DFT results

1T-molybdenum ditelluride, with the lattice vectors of VTe2 by r2SCAN+rVV10 => calculated energy gap 0.0 eV; vs lab value: unstrained MoTe2 (2H): band gap = 1.0 eV (indirect)
Sr2TiRuO6 [I4/m], at 20 GPa by HSE06 => calculated energy gap 0.0 eV
NaLi2SbBr6 [R-3] by PBEsol => calculated energy gap 2.9 eV
RuPdAl2 [Fm-3m] by LDA => calculated energy gap 0.0 eV
Ga8NP7 [P-4m2] by HSE06 => calculated energy gap 1.4 eV
BaSrHf2O6 [R3] by r²SCAN => calculated energy gap 5.1 eV
Cs2ScLuS4 [P-3m1] by HSE06 => calculated energy gap 2.8 eV
MgThIBr5 [Cm] by HSE06+D3(BJ) => calculated energy gap 4.1 eV
Ga4B2As3Sb3 [P3m1], biaxially strained by +1% in the (0001) plane by r²SCAN => calculated energy gap 0.0 eV
Ga2O (gallium suboxide) [P63mc] by HSE06 => calculated energy gap 0.0 eV
A15 V3Pt [Pm-3n], +2.4% biaxial strain in (001), no Poisson relaxation by LDA => calculated energy gap 0.0 eV; vs lab value: unstrained V3Pt (Pm-3n): band gap = 0 eV (a metal, no gap)
Sr2H3Br [P-3m1], on the lattice of Ba2H3Br by SOGGA => calculated energy gap 1.7 eV
RbCa2Cl5 [Immm] by LAK => calculated energy gap 5.4 eV
Cd3Zn2Se2Te3 [Imm2] by HSE06 => calculated energy gap 1.4 eV
CsLiI2 [P4/nmm] by evGW0@r2SCAN => calculated energy gap 5.9 eV
SnSb2Te4 [R-3m], biaxially strained by +2.4% in the (0001) plane by HSE06 => calculated energy gap 0.4 eV
Ca3SbBr2Cl [P4/mmm] by evGW0@PBEsol => calculated energy gap 3.6 eV
Rb2Cd2SnTe4 [C2/m] by HSE06 => calculated energy gap 1.5 eV
Pd5In [P-6m2], on the lattice of Ag5In by HSE06 => calculated energy gap 0.0 eV
B2 IrAl [Pm-3m] by HSE06 => calculated energy gap 0.0 eV
Ge2C [I-4m2] by SCAN => calculated energy gap 0.0 eV
Ta4Cr [R-3m] by PBEsol => calculated energy gap 0.0 eV
Na2SnAs2 [P-3m1] by EV93 => calculated energy gap 0.0 eV
Be3Zn2SeTe4 [R3m], uniaxial strain ε = -2.25% along [11-20] by r2SCANh => calculated energy gap 2.2 eV
Mg3BN3 [P4/mmm], at 10 GPa by HSE06 => calculated energy gap 1.4 eV
Zr2PtPd [Cmmm] by HISS => calculated energy gap 0.0 eV
K3Sc3Se2STe3 [Cm] by HSE06 => calculated energy gap 1.7 eV
Ga2Al2PAs3 [Fmm2], biaxially strained by -0.75% in the (001) plane by HSE06 => calculated energy gap 1.9 eV
Pt2Co3 [R-3m] by HISS => calculated energy gap 0.0 eV
Al3PAs2 [I-4m2], +2% biaxial strain in (001), no Poisson relaxation by M05-2X => calculated energy gap 4.0 eV
MgPb2S2Se [Immm] by mTASK => calculated energy gap 1.6 eV
Cs2CdHgSb2 [P-6m2] by PBEsol => calculated energy gap 0.0 eV